First-principles data

compound, symmetry, case, theory, remark, maximum site-projected spin moment [μB], observed
Ruddlesden-Popper Sr3Fe2O6, I4/mmm, +1.5% shear strain between [001] and [110], HISS, not the ground state, 4.069, -
CaMnCr4Se8, F-43m, -0.5% uniaxial strain along [111], HLE16, -, 4.521, -
ZrVSi2O7, C2, -, DFT-PBEsol, -, 2.231, -
Cs2VMnF6 (cesium vanadium manganese fluoride), Fm-3m, on the lattice of Rb2VMnF6, DFT (LDA), -, 4.786, -
Ba2LaRuO6 (barium lanthanum ruthenium oxide), P-1, at 16 GPa, vdW-DF-cx, not the ground state, 1.773, "Ba2LaRuO6 (P-1) at ambient pressure: ordered moment = 1.96 μB (powder, for Ru, neutron diffraction)"
cerium oxyselenide (Ce2O2Se), P-3m1, on the lattice of Ce2O2S, LDA+U, -, 0.894, -
Sr2MnO2Cl2, I4/mmm, -1.6% uniaxial strain along [001], MS1, -, 4.486, -
defect chalcopyrite manganese gallium sulfide, -, "+3% biaxial strain in the (001) plane, other dimensions held", DD-r2SCANH, -, 4.549, -